Calculated properties

When GeSb2S2Te2 [I-4m2, #119] is calculated with GGA-PBE (remark: doubtful: it includes the strain energy of another functional's geometry), the formation energy is 0.01 eV/atom.
When Ba3SnTi2O9 [Cmm2, #35] is calculated with PBE0, the calculated band gap is 4.75 eV.
We ran rev-vdW-DF2 on moschelite (mercurous iodide) (under 1 GPa) and found that its hole mass (harmonic mean over directions) is 0.439 m_e.
When SrAgSCl [P4/nmm, #129] is calculated with WC, the calculated smallest direct gap is 1.116 eV.
We ran GGA-PBEsol on silver chromium disulfide (AgCrS2) [R3m, #160] (FM state) and found that its volume is 17.4 Å³/atom. In the lab, AgCrS2 (R3m) shows a volume of 18.11 Å³/atom (diffraction).
When sudburyite (palladium antimonide) [P63/mmc, #194] (+4.5% biaxial strain in (10-10), no Poisson relaxation) is calculated with GGA-PBE, the lowest optical phonon at the zone centre (negative if imaginary) is 55.59 cm⁻¹.
When GeSi9 [R3m] is calculated with PET-MAD-S 1.6 (machine-learned potential), the formation energy is 0.00 eV/atom.
When Ge2N2O [Cc, #9] (+1% [010] uniaxial strain) is calculated with GGA-PBEsol, the volume is 13.5 Å³/atom. In the lab, unstrained Ge2N2O (Cmc21) shows a volume of 13.68 Å³/atom (diffraction).
We ran PET-OMat-S (machine-learned potential) on a 2D slab of Zr2TaNbS4Se4 (both in-plane lattice constants changed by +0.75%) and found that its energy relative to the unstrained cell is 1.137 meV/atom and its mean in-plane stress, positive in tension is 0.640 N/m.
When LaScBr4Cl2 [Pm, #6] (-0.75% [001] uniaxial strain) is calculated with SCAN (remark: doubtful: the cell may not be fully relaxed), the calculated band gap is 2.76 eV.
When NaLiH2 [P4/mmm] (-1% biaxial strain in the (001) plane) is calculated with GGA-PBEsol, the lattice constant a is 3.125 Å, the lattice constant c is 4.467 Å, the density is 1.216 g/cm³, the mean distance to the nearest neighbour is 2.210 Å, the shortest distance from H to its first shell of neighbours is 2.210 Å and the longest distance from H to its first shell of neighbours is 2.233 Å.
When Zn2HfSiO6 [R3, #146] is calculated with GGA-PBE, the volume is 10.3 Å³/atom.
We ran HSE on cinnabar mercury telluride ((0001)-plane biaxial strain: +1.5%) and found that its calculated band gap is 0.71 eV. When unstrained HgTe (zincblende, F-43m) is measured, the band gap is 0.0 eV (298 K, zero-gap, direct).
When fcc cobalt is calculated with GGA-PBE, the elastic constant C12 is 175.3 GPa, the elastic constant C44 is 146.4 GPa, the largest spin moment on one atom is 1.642 μB, the Poisson's ratio (Hill average) is 0.295, the longitudinal speed of sound in a polycrystal is 6.231 km/s and the transverse speed of sound in a polycrystal is 3.357 km/s. In the lab, it shows a C12 of 160 GPa (298 K), a C44 of 92 GPa (298 K) and a Poisson's ratio of 0.337 (β (fcc), 298 K). In the lab, Co (P63/mmc) shows a longitudinal speed of sound of 5.73 km/s (298 K) and a transverse speed of sound of 3000 m/s. In the lab, Co (cubic close-packed (fcc), nanocrystalline, Fm-3m) shows an ordered moment of 1.8 μB (film, 21.6 nm, for Co, 300 K, SQUID magnetometry).
When ordered Zr0.5Ti0.5S2 [P-4m2, #115] (under 4 GPa) is calculated with GGA-PBEsol, the volume is 18.1 Å³/atom.
We ran GGA-PBEsol on orthorhombic barium iodide and found that its volume is 40.5 Å³/atom. Measurements on it find a volume of 42.18 Å³/atom (diffraction).
When NaTiNCl [R3m, #160] is calculated with revPBE, the formation energy is -1.30 eV/atom.
When La2BiFeO6 [R-3] is calculated with GGA-PBEsol, the formation energy is -2.32 eV/atom.
We ran PET-OMat-S (machine-learned potential) on L12 trinickel silicide ((001)-plane biaxial strain: -1%) and found that its energy relative to the unstrained cell is 2.257 meV/atom and its mean in-plane stress, positive in tension is -3.413 GPa.
When a 2D slab of V2MoO8 is calculated with GGA-PBEsol, the calculated smallest direct gap is 1.533 eV.
We ran rigid-ion Morse (force field) on Mg2SnGeO6 [R3, #146] and found that its bulk modulus is 165 GPa.
When YAgV3O8 [P3m1] is calculated with PBE+U, the formation energy is -2.39 eV/atom.
We ran r²SCAN on PtPd [Imma] and found that its density is 16.57 g/cm³, its mean distance to the nearest neighbour is 2.772 Å, its lattice constant a is 5.543 Å, its lattice constant b is 7.845 Å and its lattice constant c is 5.560 Å.
When KScPb2O6 [Amm2, #38] is calculated with PW91 (remark: doubtful), the density of states within about 0.2 eV of the Fermi level is 0.140 states/eV per atom.